Calculated properties

When a Ru2VNb(110) slab in P4/mmm, #123 (8.2 Å slab) is calculated with LDA, the work function is 4.92 eV. When an Al3AuPt2Zr3(10-10) slab in P-62m, #189 (5.9 Å slab) is calculated with HSE06 (remark: doubtful), the work function is 3.54 eV. We ran PBEsol on a Ga4Cu2NiSr(10-10) slab in R-3m, #166 (3.6 Å slab) and found that its work function is 4.03 eV. When the (10-10) surface of Mg3RhCu2In3 in P-62m (6.6 Å film) is calculated with HISS (remark: doubtful), the work function is 4.18 eV. We ran HISS on a MoNbTi2C4(11-20) slab in R-3m, #166 (4.6 Å slab) and found that its work function is 4.13 eV. We ran r2SCAN+rVV10 on a Pd2Cr2C(10-11) slab in R-3m, #166 (9.6 Å slab) (remark: doubtful: the run may have ended in a false, metastable or unconverged electronic or spin state) and found that its work function is 4.59 eV. We ran LDA on a nanosheet of 4H(a)-TaSe2 (2 monolayers) and found that its work function is 5.82 eV. Experimentally, TaSe2 (P63/mmc) has a work function of 5.5 eV (film, 4 layers, in-situ ultraviolet photoemission). We ran r2SCAN on a BiCuYb(10-10) slab in P63mc, #186 (11.9 Å slab) and found that its work function is 4.05 eV. We ran PBEsol on a Co2ErSi2(100) slab in I4/mmm, #139 (3.8 Å slab) and found that its work function is 4.20 eV. We ran r2SCAN on the (110) surface of YPdNiIn in F-43m (7.0 Å film) and found that its work function is 3.68 eV. When a TiHfGe(10-10) slab in P-62m, #189 (6.1 Å slab) is calculated with BEEF-vdW, the work function is 4.11 eV. We ran HSE06 on the (110) surface of ZrRuRhGa in F-43m (11.0 Å film) and found that its work function is 4.02 eV.